With GW (G₀W₀@r²SCAN), we obtain for sodium germanide (NaGe) (#15) (start: r²SCAN) a calculated band-gap energy of 1.52 eV.

Calculations on TlBa$_{2}$BiTe$_{4}$ (thallium barium bismuth telluride) (#65) with r2SCAN yield a net magnetic moment μ of 0.00 Bohr magnetons per atom.

With PBE, we obtain for silicon carbide (SiC) (#164) a cell volume per atom of 10.7 A^3/atom. Measurements on SiC (R3m) find a volume of 10.34 Å³/atom (diffraction).

With PBE, we obtain for copper thiochromite (CuCr$_{2}$S$_{4}$) (#55) an enthalpy of formation of -0.31 eV atom⁻¹.